Simulation summary

formula, space group, system, functional, volume [Å³ per atom], experiment
CaCu5-type SrPt₅, -, ε_biax = -1.2% in the (10-10) plane, CHGNet 0.3.0 (machine-learned potential), 19.2, unstrained SrPt5 (P6/mmm): volume = 18.35 Å³/atom (diffraction)
Mg2Cd4SeTe5, P3m1, -, DFT (r2SCAN), 33.6, -
CuGa4AlTe8, P-42m, -, HSEsol, 29.3, -
Au1 B1 Ba1 Se3, "C2/m, #12", under 6 GPa, SG4, 21.4, -